Computed values

A15 vanadium-gallium (space group #223), under biaxial strain of -1.5% in the (001) plane by PBEsol → density 7.072 g/cm³, mean distance to the nearest neighbour 2.369 Å, shortest distance from V to its first shell of neighbours 2.220 Å, longest distance from V to its first shell of neighbours 2.965 Å, strain normal to the (001) plane 2.298 % [experimental value: unstrained V3Ga (Pm-3n): density 6.64 g/cm³ (x-ray lattice parameters)]
AuAgBi4 (space group #123) by PET-OMAD-S (machine-learned potential) → volume 28.2 Å³/atom
Si6SnC2Ge3 (space group Fmm2) by HSE12s → calculated band gap 0.63 eV
Ce3GaN (space group #221) by PBEsol → lattice constant a 4.764 Å, density 7.741 g/cm³, mean distance to the nearest neighbour 2.579 Å, mean distance from N to its 6 nearest neighbours 2.382 Å [experimental value: a = 4.982 Å (X-ray powder diffraction)]
In2ScAlAs4 (space group #160) by r2SCAN → hole mass (harmonic mean over directions) 0.309 m_e
Ti3AlC (space group Pm-3m) by N12 → lowest optical phonon at the zone centre (negative if imaginary) 276.7 cm⁻¹
CsAgBr2 (space group #166) by HSE06 → calculated band gap 3.55 eV
TiAlMoNi (space group #35) by r2SCAN → volume 14.0 Å³/atom
CsRbSr2Bi2 (space group P4mm) by PET-MAD-S 1.6 (machine-learned potential) → formation energy -0.90 eV/atom
TaRuNiAl (space group #216) by LDA → volume 13.6 Å³/atom
Ca2Zn2SiAs (space group #187) by r2SCAN → lowest optical phonon at the zone centre (negative if imaginary) -58.00 cm⁻¹
MgNb2O6 (magnesium niobate) (space group #12) by PBEsol → density 4.583 g/cm³, mean distance to the nearest neighbour 1.873 Å, lattice constant a 9.828 Å, lattice constant b 3.739 Å, lattice constant c 6.682 Å, β of the conventional cell 115.4 ° [experimental value: MgNb2O6 (columbite, Pbcn): density 5.04 g/cm³]
Sr3InO (space group #221), under biaxial strain of -1% in the (001) plane by PBEsol → lowest optical phonon at the zone centre (negative if imaginary) 83.28 cm⁻¹, resistivity from phonons at 300 K (in the basal plane) 86.10 μΩ cm, resistivity from phonons at 300 K (along c) 94.48 μΩ cm, electron-phonon coupling constant λ 0.511, electrons' mean free path at 300 K 3.402 nm
In3CrNi2O6 (space group C2/m) by PBEsol → bulk modulus 149 GPa
Hf2PdN (space group #194) by PET-MAD-S 1.6 (machine-learned potential) (remark: without LO-TO splitting) → highest zone-center phonon 498 cm-1
PtPdSi4 (space group #123) by PET-OMAD-S (machine-learned potential) → formation energy -0.39 eV/atom
GaBP2 (space group #156) by HSE06 → lowest optical phonon at the zone centre (negative if imaginary) 73.36 cm⁻¹
fcc Ir (space group Fm-3m), +0.8% biaxial strain in the (111) plane by HSEsol → density of states within about 0.2 eV of the Fermi level 0.729 states/eV per atom, mean Fermi velocity 9.451 10⁵ m/s
Zr2V3Ir (space group #166) by PBEsol → formation energy -0.44 eV/atom
Ba2LaLuPd4P4 (space group C2/m) by PBEsol → longitudinal speed of sound in a polycrystal 4.411 km/s, transverse speed of sound in a polycrystal 2.260 km/s, elastic Debye temperature 272.4 K
LiYOSe (space group #160) by HSE06 → calculated smallest direct gap 3.010 eV
Pt2CuLi (space group #225) by BEEF-vdW → formation energy -0.31 eV/atom
Rb2LiAgThO4 (space group #8) by PBEsol0+SOC → volume 17.1 Å³/atom
AlNbO4 (aluminum niobate) (space group #13) by B3PW91 → calculated band gap 5.04 eV